rhombohedral KNbO3 in R3m, +2% biaxial strain in the (11-20) plane
functional: PET-OMat-S (machine-learned potential)
V/N: 14.1 Å^3/atom
experiment: unstrained KNbO3 (P4mm): volume = 12.98 Å³/atom (diffraction)

MgCu2SiS4 in I-42m
functional: DFT (r2SCAN)
directional harmonic mean hole mass ⟨1/mh*⟩⁻¹: 0.754 m_e